Simulation summary

## Ni$_2$AuSn (space group Cmcm)
DFT (PBE) results
electronic density of states near the Fermi level (within about 0.2 eV): 0.540 states/eV per atom

## BaTiO3 (space group C2221), +2.4% biaxial strain in the (001) plane
rigid-ion Morse (force field) results
remark: doubtful
volume per atom: 13.8 A^3/atom
experiment: unstrained BaTiO3 (R3m): volume = 12.84 Å³/atom (diffraction)

## fcc nickel, -0.75% equibiaxial strain in (111)
MEAM (force field) results
volume per atom: 10.8 A^3/atom
experiment: unstrained Ni (Fm-3m): volume = 10.94 Å³/atom (293 K, diffraction)

## ScGaO$_3$ (space group I4/mcm)
MACE-MPA-0+D3(BJ) (machine-learned potential) results
volume per atom: 10.4 A^3/atom

## 2H-tungsten ditelluride
DFT (LDA) results
calculated min. direct gap: 0.969 eV

## FeNi (space group R-3m)
rVV10 results
magnetic moment per atom: 1.53 μB/atom
experiment: Fe0.5Ni0.5 (alloy, Fm-3m): saturation moment per atom = 1.56 μB (single crystal, 300 K, disordered, volume magnetization)

## HfAlC2 (space group P4/mmm)
DFT (PBE) results
electronic density of states near the Fermi level (within about 0.2 eV): 0.606 states/eV per atom
⟨v$_F$⟩: 4.289 10⁵ m/s
arithmetic mean of the Voigt and Reuss shear moduli: 107.0 GPa
VRH Young's modulus: 272.3 GPa
elastic stiffness c11: 369.3 GPa
elastic stiffness c12: 138.6 GPa

## PtCoNiSi6 (space group Imm2)
MS2 results
electronic density of states near the Fermi level (within about 0.2 eV): 0.140 states/eV per atom

## GaAlNP (space group P3m1), +1% equibiaxial strain in (0001)
PET-OMAD-S+D3(BJ) (machine-learned potential) results
lowest optical-branch frequency at the BZ center (negative for an imaginary mode): 107.5 cm-1

## Cu$_5$In$_3$ (space group P$\bar{6}$m2)
SevenNet-0 (machine-learned potential) results
formation energy: 0.07 eV per atom

## CoPdNi$_2$ (space group I$\bar{4}$m2), in the unit cell of PtPdNi$_2$
DFT (PBEsol) results
mean nearest-neighbour (NN) spacing: 2.599 Å
mean Co-site bond distance (CN = 12): 2.621 Å

## WTaS4 (space group P-6m2)
DFT (PBE) results
electronic density of states near the Fermi level (within about 0.2 eV): 0.387 states/eV per atom

## TaWN$_2$ (space group P3m1), +1% strain applied along the [0001] axis
PET-OMat-S (machine-learned potential) results
volume per atom: 12.6 A^3/atom

## PbSi$_4$C$_5$ (space group I$\bar{4}$)
DFT (PBEsol) results
electron effective mass m*: 0.34 m₀

## LiScO$_2$ (lithium scandate) (space group P$\bar{6}$m2)
MACE-MPA-0 (machine-learned potential) results
lowest optical-branch frequency at the BZ center (negative for an imaginary mode): 233.2 cm-1

## RuRh2Al3 (space group Cmmm)
WC results
electronic density of states near the Fermi level (within about 0.2 eV): 0.219 states/eV per atom

## MoSeTe, sheet, -1.5% biaxial strain in its plane
DFT (PBE) results
remark: doubtful
electronic density of states near the Fermi level (within about 0.2 eV): 0.184 states/eV per atom

## CrPCl, two-dimensional crystal, uniaxial ΔL/L$_0$ = +1% along the in-plane direction orthogonal to a shortest lattice vector
HSEsol results
calculated band gap: 1.67 eV

## alpha-CsSnI3 (space group Pm-3m)
DFT (r2SCAN) results
cell length a: 6.243 Å
calculated density: 4.315 g/cm^3
mean nearest-neighbour (NN) spacing: 3.380 Å
minimum first-shell distance around Sn: 3.122 Å
longest Sn–X distance (X = first-shell neighbor): 3.122 Å
experiment: a = 6.219 Å (α, cubic perovskite, high-temperature phase, stable above 426 K)

## TaNbSSe$_3$ (space group P3m1), +1.5% equibiaxial strain in (0001)
PBE+rVV10L results
remark: doubtful
electronic density of states near the Fermi level (within about 0.4 eV): 0.685 states/eV per atom

## AuAgSn$_2$ (space group P3m1)
SCAN results
electronic density of states near the Fermi level (within about 0.4 eV): 0.343 states/eV per atom

## YScIn2N4 (space group R-3m), R-3m order with 33% unlike pairs
DFT (PBEsol) results
volume per atom: 12.6 A^3/atom

## AgGaSeTe (space group Cm), -2.4% strain applied along the [001] axis
DFT (r2SCAN) results
electronic density of states near the Fermi level (within about 0.2 eV): 0.355 states/eV per atom
⟨v$_F$⟩: 6.741 10⁵ m/s

## ScInO$_3$ (space group R3c)
mBJ results
electron effective mass m*: 0.49 m₀

## Sc$_2$Hf$_3$C$_4$O (space group R3m)
MACE-MPA-0 (machine-learned potential) results
B$_0$: 205 GPa

## CuCrTiSe4 (space group Ima2)
MACE-MPA-0 (machine-learned potential) results
remark: doubtful
formation energy: -0.72 eV per atom

## löllingite (iron diarsenide)
DFT (PBEsol) results
volume per atom: 14.7 A^3/atom
experiment: volume = 15.24 Å³/atom (diffraction)

## α-cesium chloride, -1.5% equibiaxial strain in (001)
CHGNet 0.3.0 (machine-learned potential) results
volume per atom: 37.0 A^3/atom
experiment: unstrained CsCl (Pm-3m): volume = 34.84 Å³/atom (diffraction)

## 3C-SiC (space group F-43m), +1.5% uniaxial strain along [110], other dimensions held
DFT (r2SCAN) results
calculated min. direct gap: 4.893 eV
experiment: unstrained SiC (cubic, F-43m): smallest direct gap = 6.0 eV (300 K)

## Ga$_4$AsPSb$_2$ (space group Pm)
DFT (PBE) results
B$_0$: 54 GPa

## CaSnO$_2$, two-dimensional crystal, ε$_{biax}$ = +0.8% in plane
DFT (PBE) results
valence band maximum below the vacuum level: 3.84 eV

## Al$_3$GaH$_{12}$ (space group R$\bar{3}$m)
SCAN results
remark: doubtful: it includes the strain energy of another functional's geometry
formation energy: 0.02 eV per atom